First-principles data

crystal; symmetry; case; method; remark; result; lab value
WPt3; I4/mmm; under biaxial strain of -0.75% in the (001) plane; PET-OMat-S (machine-learned potential); without LO-TO splitting; highest Γ-point phonon frequency 177 1/cm; -
Cs2PbMgBr6; Pmm2; -; DFT (PBE); -; electron effective mass m* 0.27 m0; -
Sc2ZnSi; P4/mmm; P = 4.5 GPa; AM05; -; "density of states within about 0.2 eV of the Fermi energy 0.631 states/eV per atom; Fermi velocity averaged over the Fermi surface 2.947 10⁵ m/s"; -
YNb3C3; P-6m2; under biaxial strain of -3% in the (0001) plane; DFT (PBE); -; V/N 16 Å^3/atom; -
BaCaMn2Bi4; P4mm; under biaxial strain of +2% in the (100) plane; DFT (PBEsol); not the ground state; "unit-cell parameter c 11.22 angstrom; calculated density 8.014 g/cm^3; average distance from each atom to its closest neighbor 3.064 angstrom; minimum first-shell coordination distance d_min of Ca 3.377 angstrom; longest Ca–neighbour distance in the first coordination sphere 3.533 angstrom; strain perpendicular to the (100) plane -1.577 %"; -
rock-salt magnesium sulphide; Fm-3m; [001]–[110] shear strain: +5.4%; DFT (PBE); -; "average distance from each atom to its closest neighbor 2.615 angstrom; minimum first-shell coordination distance d_min of Mg 2.615 angstrom; longest Mg–neighbour distance in the first coordination sphere 2.616 angstrom"; -
GaAlN2; P4/mmm; under biaxial strain of +0.8% in the (001) plane; revPBE; -; theoretical bandgap 1.2 eV; -
Cu2SSe; P3m1; -; PET-OMat-S (machine-learned potential); -; V/N 19 Å^3/atom; -
Zr5Te4; I4/m; -; DFT (PBEsol); -; density of states within about 0.2 eV of the Fermi energy 0.586 states/eV per atom; -
In2Ga3N5; R3m; -; DFT (PBE); -; V/N 13 Å^3/atom; -
Hf2SnGeO8; Cm; -; DFT (PBEsol); -; V/N 13 Å^3/atom; -
CuNiSeTe; Pmm2; keeping the CuFeSeTe lattice; rev-vdW-DF2; -; density of states within about 0.4 eV of the Fermi energy 0.971 states/eV per atom; -
KSrNiO3; Cmce; -; r2SCAN meta-GGA; -; net spin moment 0.0 Bohr magnetons per atom; -
gallium monosulfide; R-3m; -; PBE+D3(BJ); -; theoretical min. direct gap 1.433 eV; GaS (3-layer polytype, R-3m): band gap = 2.55 eV (film, room-temperature photoluminescence)
B2 RuAl; Pm-3m; +3% biaxial strain in the (001) plane; DFT (PBEsol); -; "density of states within about 0.2 eV of the Fermi energy 0.786 states/eV per atom; Fermi velocity averaged over the Fermi surface 5.543 10⁵ m/s; strain energy 24.45 meV atom⁻¹; average in-plane stress (tensile positive) 9.715 GPa"; -
TiWN2; R-3m; P = 1.5 GPa; DFT (PBE); -; V/N 10 Å^3/atom; -